First-principles data

## YPdZn (P-62m)
anisotropic Eliashberg theory in r²SCAN results
Tc within anisotropic Migdal-Eliashberg theory at the r2SCAN level: 2.8 K

## FeB (I41/amd)
r2SCAN results
mean atomic volume: 8.2 Å³ per atom
experiment: FeB (Pnma): volume = 8.23 Å³/atom (300 K, diffraction)

## Ca2CuFeO3Se (P4/nmm)
r2SCAN results
maximum local moment m_max: 3.60 μB
Js: 0.00 T
magnetic energy difference ΔE = E_other − EFM (lowest-energy other order): -268 meV per magnetic atom
experiment: Ca2CuFeO3Se (P-42m): ordered moment = 4.02 μB (for Fe, 8 K, neutron powder diffraction)

## Y4Ir7Ga6 (Im-3m)
r2SCAN results
elastic shear modulus: 76 GPa
E: 197 GPa

## Pd(HF2)F4 (C2/m)
r2SCAN results
crystal density: 3.67 g/cc
formation energy with respect to competing phases: 18 meV atom⁻¹
cohesive energy: 2.71 eV atom⁻¹

## AgZn2GaSe4 (I-42m)
perturbation theory (r²SCAN) results
clamped-ion permittivity ε∞ used for AMSET transport calculations: 7.1

## RbAgHfTe3 (P21/m)
HSE06 results
magnetization M: 0.00 μ_B/atom

## potassium orthotungstate (C2/m)
HSE06 results
theoretical smallest direct gap: 6.40 eV

## MnCo5Ga2 (I4/mmm)
Meep, on r²SCAN results
wire-grid extinction ratio (ER) at λ = 193 nm: 24.1 dB
optical transmission through the wire-grid polarizer (WGP) at 193 nm: 29 %

## Cs2NaBiBr6 (Fm-3m)
HSE06 results
theoretical band-gap energy: 3.87 eV

## CaIrSi3 (I4mm)
r2SCAN results
B0: 119 GPa

## cobalt arsenide sulfide (P213)
HSE06 results
theoretical smallest direct gap: 2.09 eV